{"formula": "HfSc5N6", "sg": "C2/m, no. 12", "case": "(010) facet, d_slab = 9.5 Å", "xc": "DFT (r2SCAN)", "surface energy per unit area [J/m^2]": 2.9}
{"formula": "Ni2TiTe3", "sg": "P21/m, no. 11", "case": "Zr(Ti) center, site fraction 1/4", "xc": "r²SCAN+rVV10+SOC", "DOS within ~0.4 eV of EF [states/eV per atom]": 0.758}
{"formula": "SnPt6Co", "sg": "P4/mmm, no. 123", "case": "Pt(Co)^{0} center, cell size N_atoms = 32", "xc": "DFT (PBEsol)", "DOS within ~0.4 eV of EF [states/eV per atom]": 1.061, "spin polarization near EF [%]": -6.73, "largest local magnetic moment (spin contribution) [μ_B]": 2.189}
{"formula": "Mn3Ir2Pt10Ga", "sg": "Pmm2", "case": "far pair", "xc": "DFT (PBEsol)", "DOS within ~0.4 eV of EF [states/eV per atom]": 0.798, "spin polarization near EF [%]": 37.11, "cell spin magnetic moment [μ_B]": 11.29, "largest local magnetic moment (spin contribution) [μ_B]": 3.565, "pair association energy (negative favors association) [eV]": 0.096}
{"formula": "ordered BiSbSe1.5Te1.5", "sg": "C2/m, no. 12", "xc": "r²SCAN+D3(BJ)", "unit-cell parameter a [Å]": 7.297, "cell parameter along the b axis [Å]": 4.213, "c-axis length [Å]": 20.22}
{"formula": "Pb2MoO5", "sg": "C2/m", "case": "W substituting for Mo, 25% W", "xc": "optB88-vdW", "theoretical maximum bandgap in the neighbourhood of the Fermi energy [eV]": 3.071, "theoretical energy gap between occupied and unoccupied states [eV]": 3.071, "lab value": "undoped Pb2MoO5 (C2/m): band gap = 4.25 eV (single crystal, optical absorption edge)"}
{"formula": "InSn3Se4", "sg": "P4/mmm", "case": "(110) surface, 14.8 Å film", "xc": "DFT (r2SCAN)", "WF [eV]": 4.1}
{"formula": "RhTi3", "sg": "Cmcm, no. 63", "case": "Ta(Ti) center (site 1 of 2), site fraction 1/24", "xc": "hybrid DFT (HSE06)", "remark": "doubtful: it includes the strain energy of another functional's geometry", "substitutional energy [eV]": 0.3}